DFT results

Calculations on tetragonal Ta₃Au [No. 123] with EAM (force field) (remark: doubtful: it relaxed to a cell whose proportions differ from the given one's by over 8%) yield an atomic volume of 18.4 Å^3/atom. When Ta3Au (Pm-3n) is measured, the volume is 17.78 Å³/atom (diffraction).
Calculations on vanadium at the Mo position in trigonal Ta₅Mo [No. 164] (1 in every 6 substituted) with DFT-r2SCAN yield a substitution energy E_sub of 0.58 eV.
Calculations on Ga2AlP3 [C2] with r2SCAN+D4 yield a calculated E_gap of 1.89 eV.
Calculations on the tetragonal Pt₄Ni₅(1 0 0) surface [No. 139] (t_film = 15.6 Å) with HSEsol (remark: doubtful: the cells may be in different spin or electronic states, so their differences needn't come from the stated change) yield a magnetic moment of 0.75 μ_B/atom.
Calculations on a neutral Ga-on-Al antisite in InGa5Al2N8 [C222] (32-atom cell, from the pure elements) with r2SCAN+rVV10 yield a formation energy E_f of 1.89 eV.
With vdW-DF2, we obtain for a neutral Y-site vacancy in a sheet of YHBrI (36-atom supercell) (remark: doubtful: differences from other cells or methods may come from unequal k-meshes, smearings or other settings) a largest atomic spin magnetic moment of 0.202 Bohr magnetons.
Calculations on monoclinic In₃Ga₂Al₃P₈ [No. 8] with M05 yield a calculated widest band gap in the vicinity of the Fermi level of 3.030 eV and a calculated energy separation between the highest filled and lowest empty states of 3.030 eV.
Calculations on the tetragonal Pd₇SnGe₂(1 0 0) surface [No. 139] (t_film = 8.0 Å) with DFT-HSE06 yield a calculated E_gap of 0.00 eV.
With DFT-HSE06, we obtain for a neutral Si-site vacancy (next to 8 Mo and 2 Si) in monoclinic Mo₉NiSi₆ [No. 5] (32-atom supercell) a DOS within ~0.4 eV of EF of 0.411 states/eV per atom.
Calculations on monoclinic SrAg₆Zn₆ [No. 12] with r2SCAN+SOC yield a DOS within ~0.4 eV of EF of 0.311 states/eV per atom.
With DFT-HSE06, we obtain for the monoclinic Sc₃Te₄(1 1 0) surface [No. 12] (t_film = 11.6 Å) a DOS within ~0.2 eV of EF of 0.312 states/eV per atom.
With SevenNet-0 (machine-learned potential), we obtain for a neutral Co-site vacancy (10-fold site) in Th2Zn17-type Y₂Co₁₇ (in the cobalt-rich limit, using a cell of 38 atoms) a formation energy E_f of 1.22 eV.
Calculations on the tetragonal WRu₃Al₂(1 0 1) surface [No. 123] (t_film = 11.4 Å) with DFT-HSE06 yield a DOS within ~0.2 eV of EF of 0.389 states/eV per atom.
With PET-OMat-S (machine-learned potential), we obtain for monoclinic FeCo₃B₄ [No. 8] a polycrystalline shear wave velocity of 4.316 km s⁻¹ and an elastic Debye temperature θD of 722.5 K.
Calculations on Sb substituting for S (next to 4 Cd) in Cd3HgS4 [P-4m2] (1 in 16) with r2SCAN+D3(BJ) yield a substitution energy E_sub of 2.85 eV.
With DFT-PBEsol, we obtain for the rhombohedral Ti₃MoC₃N(112̄0) surface [No. 160] (t_film = 7.6 Å) a DOS within ~0.2 eV of EF of 0.418 states/eV per atom.
With vdW-DF-C09, we obtain for the tetragonal CdGeN₂(1 1 0) surface [No. 122] (t_film = 5.2 Å) (remark: doubtful: it includes the strain energy of another functional's geometry) a surface energy per unit area of 1.87 J m⁻².
With EAM (force field), we obtain for CoPd8 [I4/mmm] an elastic modulus C44 of 80.30 GPa, a maximum phonon frequency at Γ (simulation cell) of 202.2 cm⁻¹, a ν (Hill average) of 0.373, a speed of sound (longitudinal, polycrystalline) of 4.856 km s⁻¹, a polycrystalline shear wave velocity of 2.186 km s⁻¹ and an elastic Debye temperature θD of 301.9 K.
Calculations on orthorhombic Ta₂Mo₄BC₃ [No. 38] with DFT-HSE06 (remark: doubtful: it includes the strain energy of another functional's geometry) yield a formation enthalpy of 0.05 eV per atom.
Calculations on O at the N position (site 2 of 3) in trigonal Ti₄V₂C₃N₃ [No. 156] (with 16.7% oxygen) with DFT-r2SCAN yield a lattice constant a of 2.984 angstrom, a length of lattice vector c of 14.70 angstrom, an average bond length at the dopant site (6 nearest neighbors) of 2.198 angstrom and a relative change in volume per atom of 0.317 %.
Calculations on the (11-20) surface of Y3N2 [R-3m] (6.9 Å film) with GAM yield a calculated E_gap of 0.00 eV.
Calculations on the tetragonal MnAlSi(0 0 1) surface [No. 129] (t_film = 11.4 Å) with DFT-HSE06 yield a DOS within ~0.2 eV of EF of 0.267 states/eV per atom, a spin polarization ratio near the Fermi energy of -6.35 % and a largest atomic spin magnetic moment of 3.359 Bohr magnetons.
With PBEsol+DMFT, we obtain for Ge substituting for Si in PtNiSi [P4/nmm] (1 in 8) a largest long-lived d-shell local moment in the paramagnetic state of 0.023 Bohr magnetons and a largest instantaneous d-shell magnetic moment of 0.949 Bohr magnetons.
Calculations on rhombohedral CaMgSbI [No. 166] with HSE12+SOC yield an electron effective mass of 0.35 m₀.
Calculations on the tetragonal BaRh₂GaAs(1 0 0) surface [No. 107] (t_film = 8.4 Å) with HISS (remark: doubtful: it includes the strain energy of another functional's geometry) yield a surface energy per unit area of 1.11 J m⁻².
Calculations on the hexagonal HfTe(112̄0) surface [No. 187] (t_film = 5.5 Å) with DFT-HSE06 yield a calculated E_gap of 0.00 eV.
With v2-sregTM, we obtain for the tetragonal Rh₂Zn(0 0 1) surface [No. 139] (t_film = 16.4 Å) a DOS within ~0.2 eV of EF of 1.556 states/eV per atom.
With DFT-r2SCAN, we obtain for monoclinic Ag₆Cu₃AlIn₂ [No. 12] a calculated E_gap of 0.00 eV.
With DFT-PBEsol, we obtain for a neutral La interstitial in tetragonal La₂Ru₃RhGe₄ [No. 115] (30-atom supercell) a DOS within ~0.4 eV of EF of 0.467 states/eV per atom.
Calculations on a neutral As-site vacancy (next to 2 Al and 2 In) in tetragonal In₃Ga₂Al₂As₇ [No. 119] (pure-element reservoirs, 28-atom supercell) with PET-OMAD-S (machine-learned potential) yield a formation energy E_f of 2.56 eV.
Calculations on the tetragonal Co₈Al(1 0 0) surface [No. 139] (t_film = 11.1 Å) with DFT-r2SCAN yield a surface energy per unit area of 2.78 J m⁻².
With DD-RSH-CAM, we obtain for orthorhombic Mg₂SnGeN₄ [No. 31] a calculated widest band gap in the vicinity of the Fermi level of 3.312 eV and a calculated energy separation between the highest filled and lowest empty states of 3.312 eV.